Calculated properties

| compound | symmetry | system | method | remark | result | lab value |
|---|---|---|---|---|---|---|
| Na2CuFeO4 | P2/m | - | r2SCAN+U | without scattering by spins | lattice thermal conductivity along a at 300 K by the Boltzmann equation in r2SCAN+U 15.17 W/(m K); lattice thermal conductivity along b at 300 K by the Boltzmann equation in r2SCAN+U 16.25 W/(m K); lattice thermal conductivity along c at 300 K by the Boltzmann equation in r2SCAN+U 8.67 W/(m K); lattice thermal conductivity in its best direction at 300 K by the Boltzmann equation in r2SCAN+U 16.25 W/(m K); mean lattice thermal conductivity with one isotope of each element at 300 K by the Boltzmann equation in r2SCAN+U 13.16 W/(m K) | - |
| K3Ag3As2 | R-3m | - | r2SCAN+rVV10 | - | magnetic moment 0.00 μB per atom | - |
| LaYMg6 | R-3m | - | r2SCAN | - | root-mean-square Fermi velocity 5.76 10⁵ m/s; plasma frequency along a 3.86 eV; plasma frequency along b 3.86 eV; plasma frequency along c 4.05 eV | - |
| Zr3Si | P4_2/n | (210) facet | r2SCAN | - | work function 3.61 eV | - |
| As2Te2Se | R-3m | temperature: 900, bands: hse06, carriers: holes, doping: 19 | strained cells' levels (r2SCAN, without spin-orbit coupling) | - | holes' deformation potential 2.8 eV | - |
| Ag2CdGeTe4 | I-4 | - | HSE06 | - | magnetic moment 0.00 μB per atom | - |
| Li4NH | I4_1/a | - | HSE06 | - | magnetic moment 0.00 μB per atom | - |
| Zr2MoIn | P4/mmm | - | phonons alone in r2SCAN, at 300 K | - | mean free path of electrons at 300 K in r2SCAN, with any correction for spin-orbit coupling 5.6 nm; phonon-limited resistivity at 300 K 34.82 μΩ cm | - |
| xifengite (Fe5Si3) | - | - | r2SCAN | - | volume 11.4 Å³ per atom | volume 11.58 Å³/atom (diffraction) |
| NaWO3 | Pm-3m | - | r2SCAN | - | width of the clear window above the lowest plasmon 1.71 eV; width of the hyperbolic range of photon energy 0.00 eV; chroma C* 91; lightness L* 92; redness a* -17; yellowness b* 89 | - |
| Ag2SiSe3 | Cmc2_1 | - | r2SCAN's bands fitted to HSE06's (with spin-orbit coupling) | - | band gap of the bands used, in HSE06 with spin-orbit coupling 1.49 eV | - |
| K2ThTe3 | C2/m | - | HSE06 | - | computed band gap 2.67 eV | - |
| Cu4GeO4 | P4_2/n | - | r2SCAN | - | volume 12.1 Å³ per atom | - |
| YCo4B | P6/mmm | (20-21) facet | r2SCAN | - | surface energy 2.20 J/m² | - |
| Sc4GeTe4 | P4_1 | - | r2SCAN+rVV10 | - | bulk modulus 53 GPa | - |
| ScMg2Sn | P4/mmm | - | r2SCAN+rVV10 | - | magnetic moment 0.00 μB per atom | - |